Calculated properties

PBE+D3(BJ) run on 2H-SnS2 in P-3m1, -2% biaxial strain in the (0001) plane finished: elastic constant C13 = 14.30 GPa, elastic constant C33 = 33.16 GPa, elastic constant C44 = 9.64 GPa, energy relative to the unstrained cell = 9.113 meV/atom, mean in-plane stress, positive in tension = -3.218 GPa, Poisson's ratio (Hill average) = 0.252 [experiment: unstrained SnS2 (2H (also labelled 1T), trigonal berndtite, P-3m1): C33 39 GPa (single crystal, 295 K, rho*v_L^2 from time-domain Brillouin scattering velocity)]
BLYP+D3 run on GaAl2Sb2As in I-4m2 finished: elastic constant C13 = 37.93 GPa, elastic constant C33 = 81.83 GPa, elastic constant C44 = 44.07 GPa, Poisson's ratio (Hill average) = 0.236, Vickers hardness (empirical estimate) = 5.093 GPa, longitudinal speed of sound in a polycrystal = 4.765 km/s
DFT (PBEsol) run on MgHgS2 in P-4m2, +2% biaxial strain in the (001) plane finished: elastic constant C13 = 48.71 GPa, elastic constant C33 = 55.77 GPa, elastic constant C44 = 24.38 GPa, energy relative to the unstrained cell = 2.617 meV/atom, mean in-plane stress, positive in tension = 0.877 GPa, Poisson's ratio (Hill average) = 0.361
DFT (PBEsol) run on HgZn2S3 in P3m1 finished: elastic constant C13 = 48.62 GPa, elastic constant C33 = 131.7 GPa, elastic constant C44 = 23.14 GPa, Poisson's ratio (Hill average) = 0.337, longitudinal speed of sound in a polycrystal = 4.325 km/s, transverse speed of sound in a polycrystal = 2.144 km/s